B1 LaS (0.5 GPa) was studied in rSCAN, where its atomic volume equals 25 Å^3/atom. Experiment gives LaS (Fm-3m) at ambient pressure a volume of 24.24 Å³/atom (diffraction).

Within PET-MAD-S 1.6 (machine-learned potential), wurtzite MgTe (P63mc) (at 1.5 GPa) is found to have an atomic volume of 32 Å^3/atom. Experimentally, MgTe (P63mc) at ambient pressure has a volume of 32.42 Å³/atom (diffraction).

Within optB88-vdW, WMoP2I2 (Pmc21, No. 26) (1 GPa) is found to have an atomic volume of 23 Å^3/atom.

Within MACE-MPA-0 (machine-learned potential), W2MoN3 (R32, No. 155) (R32 ordering, 58% unlike pairs) is found to have an atomic volume of 10 Å^3/atom.

Zn2SeTe (P3m1, No. 156) was studied in Stillinger-Weber (force field), where its atomic volume equals 26 Å^3/atom.

ScInO3 (R32) (+2% biaxial strain in the (0001) plane) was studied in PBE, where its atomic volume equals 13 Å^3/atom.

2H-GeC was studied in GFN1-xTB (tight binding), where its atomic volume equals 12 Å^3/atom.

Within PET-OMat-S (machine-learned potential), GeSiO4 (P321, No. 150) (-1% (0001) biaxial strain) is found to have an atomic volume of 17 Å^3/atom.

Within r2SCAN, InAl5N5Sb (P3m1, No. 156) is found to have an atomic volume of 14 Å^3/atom.

Within PBEsol, CoPtSi2 (P21, No. 4) is found to have an atomic volume of 13 Å^3/atom.

Si5Ge7N16 (P1, No. 1) was studied in PBE, where its atomic volume equals 12 Å^3/atom.

Within LDA, Pb3SnSTe3 (P4/mmm) (-0.5% biaxial strain in the (001) plane) is found to have an atomic volume of 30 Å^3/atom.

HfSi2N4 (Cc) (at 6 GPa) was studied in PBEsol, where its atomic volume equals 10 Å^3/atom.

Ca2Mg2HfScGe4 (Amm2, No. 38) (-1.6% (001) biaxial strain) was studied in PET-MAD-S 1.6 (machine-learned potential), where its atomic volume equals 21 Å^3/atom.

NiWO4 (P2/c, No. 13) was studied in PBE+U, where its atomic volume equals 11 Å^3/atom. As measured, it has a volume of 10.65 Å³/atom (diffraction).

Within AM05, auricupride (AuCu3) (uniaxial strain ∥ [001]: +3%) is found to have an atomic volume of 13 Å^3/atom. Experimentally, unstrained AuCu3 (Pm-3m) has a volume of 13.08 Å³/atom (diffraction).

Within PET-OMat-S (machine-learned potential), Ge3Si3C2 (R3m, No. 160) is found to have an atomic volume of 16 Å^3/atom.

Within r2SCAN, Ru4C3Si (R3) is found to have an atomic volume of 12 Å^3/atom.

Within PBE, BeHgZn2Te4 (C2, No. 5) is found to have an atomic volume of 30 Å^3/atom.

NiHI (P63/mmc) (+0.75% uniaxial strain along [0001]) was studied in PBE, where its atomic volume equals 18 Å^3/atom.

In2AlSb3 (I-4m2, No. 119) was studied in PBE, where its atomic volume equals 34 Å^3/atom.

K2TaNbO6 (R3m, No. 160) was studied in PBE, where its atomic volume equals 13 Å^3/atom.

Within PBEsol, PbGe3 (P-4m2, No. 115) is found to have an atomic volume of 27 Å^3/atom.

LiBaP (P-62m, No. 189) was studied in r²SCAN+SOC, where its atomic volume equals 26 Å^3/atom.

Within PET-OMat-S (machine-learned potential), wurtzite InAs (P63mc) is found to have an atomic volume of 30 Å^3/atom. When InAs (F-43m) is measured, the volume is 27.79 Å³/atom (diffraction).

Nb2WMoO8 (C2/m, No. 12) (+2.4% (100) biaxial strain) was studied in PBE, where its atomic volume equals 12 Å^3/atom.

Within SevenNet-l3i5 (machine-learned potential), Os (P63/mmc) (+3% biaxial strain in the (11-20) plane) is found to have an atomic volume of 15 Å^3/atom. In the lab, unstrained Os (P63/mmc) shows a volume of 13.99 Å³/atom (diffraction).

Zn2In2O5 (P63/mmc, No. 194) was studied in PBE, where its atomic volume equals 13 Å^3/atom.

Within PBE, Co2NiSi6 (Cmmm, No. 65) is found to have an atomic volume of 13 Å^3/atom.

Within PBEsol, Ta4NbVN6 (P-6, No. 174) (7.5 GPa) is found to have an atomic volume of 11 Å^3/atom.

CoNiO2 (R-3m, No. 166) (uniaxial strain ∥ [0001]: +1.5%) was studied in PBEsol, where its atomic volume equals 9 Å^3/atom.

2H-WSe2 (P63/mmc, No. 194) (+1% (0001) biaxial strain) was studied in rev-vdW-DF2, where its atomic volume equals 21 Å^3/atom. As measured, unstrained WSe2 (P63/mmc) has a volume of 20.26 Å³/atom (diffraction).